Computed values

In4Al2N3P3 (Cm) was studied in PET-OMat-S (machine-learned potential) (remark: without LO-TO splitting), where its highest phonon wavenumber at q = 0 (without LO–TO splitting) equals 660 cm-1.
Ba₃ZrHf₂O₉ (P4/mmm) (on the lattice of Pb3ZrHf2O9) was studied in GGA-PBE, where its theoretical E_gap equals 3.53 eV.
InGaP2 (Cm) was studied in PBE0@PBE, where its theoretical E_gap equals 2.43 eV. In the lab, Ga0.5In0.5P (alloy, F-43m) shows a band gap of 1.9 eV (298 K, direct, random alloy (disordered Ga/In)).
LiMn₃O₂F₆ (P2₁/c) was studied in PBE+U, where its magnetic moment equals 1.00 Bohr magnetons per atom.
InFeO3 (P63/mmc) (-3% biaxial strain in the (0001) plane) was studied in GGA-PBEsol, where its cell volume per atom equals 10.8 Å³/atom. When unstrained InFeO3 (P63/mmc) is measured, the volume is 11.67 Å³/atom (296 K, diffraction).
ZnSnO₃ (R32) was studied in rigid-ion Morse (force field), where its Hill shear modulus equals 75.57 GPa, its modulus of elasticity (Hill average) equals 195.8 GPa, its C11 equals 268.6 GPa, its C12 equals 112.8 GPa, its C13 equals 97.57 GPa and its C33 equals 285.7 GPa.
Within rev-vdW-DF2, WSSe (P3̄m1) is found to have a theoretical E_gap of 0.84 eV. In the lab, WSSe (P3m1) shows an optical gap of 1.89 eV (film, 1 layer, 4 K, reflectance contrast and photoluminescence).
rock-salt CaSe (Fm-3m) was studied in PBE0, where its theoretical E_gap equals 3.75 eV. Measurements on CaSe (Fm-3m) find a band gap of 3.85 eV (NaCl type, single crystal, 2 K, indirect, X conduction band to Γ valence band).
Ga6PN5 (P31m) (+0.5% biaxial strain in the (0001) plane) was studied in GGA-PBEsol, where its cell volume per atom equals 12.7 Å³/atom.
Within MACE-MPA-0 (machine-learned potential), YHg (Pm3̄m) is found to have a longitudinal sound velocity v_l (polycrystalline) of 3.189 km/s, a S-wave velocity of the polycrystalline material of 1.597 km/s and an elastic Debye temperature θ_D of 180.2 K.
WTi₄C₅ (R3̄m) (+3.6% uniaxial strain along [0001]) was studied in GGA-PBE, where its a equals 3.042 angstrom, its lattice parameter c equals 39.08 angstrom, its volumetric mass density equals 6.923 g/cc, its mean nearest-neighbour distance equals 2.176 angstrom, its minimum distance from Ti to its nearest neighbors equals 2.167 angstrom and its maximum first-shell bond length around titanium equals 2.205 angstrom.
ordered Sn₀.₁₈₇₅Si₀.₃₁₂₅Ge₀.₅ (Cm) (Cm order with 54% unlike pairs) was studied in revTPSS (remark: doubtful: it includes the strain energy of another functional's geometry), where its E − E(Cm order, 50% unlike pairs) equals -3.126 meV per atom.
rhombohedral SnTe was studied in GGA-PBEsol, where its volumetric mass density equals 6.579 g/cc, its mean nearest-neighbour distance equals 3.137 angstrom, its a equals 4.447 angstrom, its lattice parameter c equals 10.89 angstrom and its average distance from the Sn site to its 6 nearest neighbors equals 3.144 angstrom. Experimentally, SnTe (rock salt, Fm-3m) has a density of 6.44 g/cm³ (300 K).
alpha-GeTe (R3m) (-1.5% biaxial strain in the (0001) plane) was studied in HSE06@PBE, where its theoretical minimum direct energy gap equals 0.706 eV.
Within DFT-LDA, c-Si is found to have a Hill shear modulus of 65.82 GPa, a modulus of elasticity (Hill average) of 160.9 GPa, a C11 of 163.9 GPa, a C12 of 63.09 GPa and a C44 of 78.69 GPa. In experiments on it, the shear modulus is 64.1 GPa, the Young's modulus is 161 GPa (polycrystal, polysilicon), the C11 is 165.77 GPa (diamond, 298 K, p-type, 410 ohm cm, ultrasound), the C12 is 63.9 GPa (diamond cubic, single crystal, 300 K, picosecond acoustics phonon imaging) and the C44 is 79.5 GPa (single crystal).
In₄NPAs₂ (P1) (P1 order with 50% unlike pairs) was studied in AM05, where its theoretical E_gap equals 0.00 eV.